Computed values

Calculations on MgCdZnSe3 in No. 160 (lattice fixed to that of MgCdZnS3) with hybrid DFT (HSE06) yield a lowest optical phonon frequency at Γ (imaginary shown as negative) of 17.06 1/cm. With DFT (PBEsol), we obtain for Hf3ZrCN3 in No. 71 a mean atomic volume of 11.7 A^3/atom. Calculations on MgInAlTe4 in No. 82 with DFT (PBEsol) yield a lowest optical phonon frequency at Γ (imaginary shown as negative) of 50.75 1/cm, a mean electronic dielectric constant ε∞ of 8.094 and a directionally averaged long-wavelength refractive index of 2.845. With DFT (PBEsol), we obtain for MgZn2N2 in P-3m1 (+2% biaxial strain in the (0001) plane) a theoretical electronic band gap of 0.31 eV. With DFT (r2SCAN), we obtain for FrKBr2 in R-3m (on the lattice of FrKCl2) a static εr of 4.5. With DFT (PBEsol), we obtain for Al2In2GaN5 in No. 166 a bulk elastic modulus of 217 GPa. Calculations on LaCu in No. 63 with BEEF-vdW (remark: without LO-TO splitting) yield a highest-frequency Γ mode without LO–TO splitting of 135 1/cm. Calculations on BaGeF6 in No. 148 with HSEsol+SOC yield a theoretical electronic band gap of 8.89 eV. As measured, PdSe2 (Pbca) has a volume of 21.20 Å³/atom (diffraction). Calculations on PdSe2 in No. 14 with optB88-vdW yield a mean atomic volume of 22.4 A^3/atom. Calculations on HfTiSi in No. 46 with PET-OMat-S (machine-learned potential) yield a heat of formation of -0.69 eV/atom. With r2SCAN+rVV10+SOC, we obtain for InGa4P2As3 in R3m (+2.4% biaxial strain in the (0001) plane) an energy relative to the unstrained structure of 13.19 meV atom⁻¹ and an average in-plane normal stress (+ tensile, − compressive) of 3.740 GPa. With RPA@r2SCAN, we obtain for B3GaN4 in No. 156 a heat of formation of -0.77 eV/atom. Calculations on WV3C4 in No. 187 (lattice fixed to that of WMo3C4) with DFT (PBEsol) (remark: doubtful) yield a room-temperature resistivity of 83.8 μΩ-cm. Calculations on YHfAu2Ge2 in No. 164 with DFT (r2SCAN) (remark: doubtful: it relaxed to a cell whose proportions differ from the given one's by over 8%) yield a mean atomic volume of 20.0 A^3/atom. Calculations on GaAl3SbAs3 in No. 156 with MS2 yield a theoretical direct band gap of 0.417 eV. With DFT (PBEsol), we obtain for Sc3In2GaN6 in No. 164 a mean atomic volume of 11.3 A^3/atom.